## Cu (space group Fm-3m), (111) surface, 8.3 Å film
RPBE results
electronic DOS in a window of about ±0.2 eV centered on the Fermi energy: 0.329 states/eV per atom

## vulcanite (CuTe) (space group #59)
revPBE+D3(BJ) results
theoretical energy gap: 0.00 eV

## orthorhombic TiWO5 (space group #31), (100) slab, 9.4 Å film
PBEsol results
CBM depth below vacuum: 5.53 eV

## tetragonal CoNi4Al5 (space group #83), (110) slab, 18.3 Å film
PBE results
magnetization M: 0.03 μB/atom

## HfZr2Ti2N5 (space group I4/mmm), (110) surface, 6.7 Å film
PET-MAD-S 1.6 (machine-learned potential) results
γ_surf: 1.37 J m-2

## orthorhombic WMoSe4 (space group #59), two-dimensional (2D) nanosheet, 2 layers
PET-OMat-S+D3(BJ) (machine-learned potential) results
cleavage energy: 0.57 J m-2

## HfSSe (space group P2/m)
optB88-vdW results
average electron effective mass: 0.43 mₑ

## SrCaVTaO6 (space group Pmmm)
PET-OMat-S (machine-learned potential) results
remark: doubtful: the cell and its end members may not have kept one structure
mixing enthalpy with respect to P4/mmm Sr2VTaO6 and P4/mmm Ca2VTaO6: 0.915 meV per atom

## brucite (MgH2O2), two-dimensional (2D) nanosheet, 3 layers
PBE+D3(BJ) results
theoretical energy gap: 3.35 eV

## cubic ScNbIr6B (space group #216), substitutional Ta impurity at the Nb site (TaNb), 1 in 4
PET-MAD-S 1.6 (machine-learned potential) results
energy of substitution: -0.35 eV

## monoclinic ZrSn2S3Se3 (space group #8), two-dimensional (2D) nanosheet, 1 layer
r2SCAN+D3(BJ) results
avg. NN distance rNN: 2.599 angstrom
z_max − z_min of the atomic positions: 3.239 angstrom
lattice parameter a: 3.742 angstrom
b-axis lattice constant: 19.52 angstrom

## alpha-Ti (space group #194), (0001) slab, 6.9 Å film
PBE results
electronic DOS in a window of about ±0.2 eV centered on the Fermi energy: 2.206 states/eV per atom

## cubic Al4Sb3As (space group #215)
r2SCAN+D3(BJ) results
E_form: -0.29 eV per atom

## NaH2As3O9 (space group P-1), neutral As vacancy (site 1 of 3), 30-atom cell, from the pure elements
r2SCAN results
remark: doubtful: it includes the strain energy of another functional's geometry
E_form: 8.58 eV

## Ta3Te4S2, two-dimensional (2D) nanosheet
LDA results
remark: doubtful: it includes the strain energy of another functional's geometry
mixing enthalpy ΔH_mix with respect to TaS2 and TaTe2 in the same 2D structure: 5.924 meV per atom

## E-phase TiNiSi
LDA results
remark: doubtful: it includes the strain energy of another functional's geometry
E_form: -0.87 eV per atom

## trigonal CuAlNCl (space group #156)
SevenNet-l3i5+D3(BJ) (machine-learned potential) results
single-crystal elastic constant C44: 28.23 GPa
νH: 0.338
aggregate compressional wave velocity VP: 6.697 km s⁻¹
polycrystalline transverse sound velocity: 3.316 km s⁻¹
elastic Debye temperature θD: 463.5 K

## trigonal NbSn2S4Se2 (space group #156), neutral S antisite on the Se site (SSe) (next to 3 Nb), 36-atom cell
PBE+D3(BJ) results
electronic DOS in a window of about ±0.4 eV centered on the Fermi energy: 0.257 states/eV per atom

## trigonal CaH12O6I2 (space group #150)
PBE0@PBE results
theoretical widest band gap in the vicinity of the Fermi level: 5.194 eV
theoretical occupied-unoccupied gap: 5.194 eV

## In3Al3AsPSb4 (space group Cm)
r2SCAN results
remark: doubtful: it includes the strain energy of another functional's geometry
E_form: -0.25 eV per atom

## hexagonal Y2ScAlO6 (space group #187), (11-20) slab, 7.0 Å film
PBEsol results
γ_surf: 1.13 J m-2

## Mn4Cu (space group R-3m)
PBE results
remark: doubtful: it includes the strain energy of another functional's geometry
E_form: 0.16 eV per atom

## monoclinic HfNbO4 (space group #14)
MACE-MPA-0 (machine-learned potential) results
E_form: -3.10 eV per atom

## β′-AgCd, (110) slab, 7.0 Å film
PBEsol results
γ_surf: 0.86 J m-2

## zinc-blende GaP (space group #216), (110) slab, 9.6 Å film
HSE06@PBE results
ionization potential (IP): 5.75 eV
lab value: ionisation energy 5.98 eV (single crystal, (110) face, 1x1 surface)

## rosiaite-type PbSb2O6
PBE results
bulk elastic modulus: 90 GPa

## trigonal Na2PdC2 (space group #164), substitutional Au impurity at the Pd site (AuPd), 1 in 6
PBEsol results
lattice parameter a: 4.464 angstrom
lattice parameter c: 5.211 angstrom
⟨d⟩ from the doped site to its 2 NNs: 1.975 angstrom
atomic volume change ΔΩ/Ω0: 0.262 %

## rhombohedral MgZnO2 (space group #160)
SevenNet-0 (machine-learned potential) results
E_form: -2.06 eV per atom

## orthorhombic Na2MnCl4 (space group #55), (010) slab, 6.0 Å film
revPBE results
CBM depth below vacuum: 2.92 eV

## orthorhombic HAlO2 (space group #36), neutral O-site vacancy (VO) (4-fold site), under +0.8% of biaxial strain in the (010) plane, 32-atom cell, from the pure elements
PBE+D3 results
remark: doubtful: it includes the strain energy of another functional's geometry
E_form: 7.21 eV

## rhombohedral FeBr3 (space group #148)
TPSS results
maximum atom-resolved spin moment: 3.704 μB
lab value: ordered moment 4.9 μB (single crystal, for Fe, 4.8 K, single-crystal neutron diffraction)

## NbWMo2S8 (space group Pmm2), Br substituting for S (next to 1 Mo and 2 Nb), 1 in 16
rev-vdW-DF2 results
electronic DOS in a window of about ±0.4 eV centered on the Fermi energy: 0.199 states/eV per atom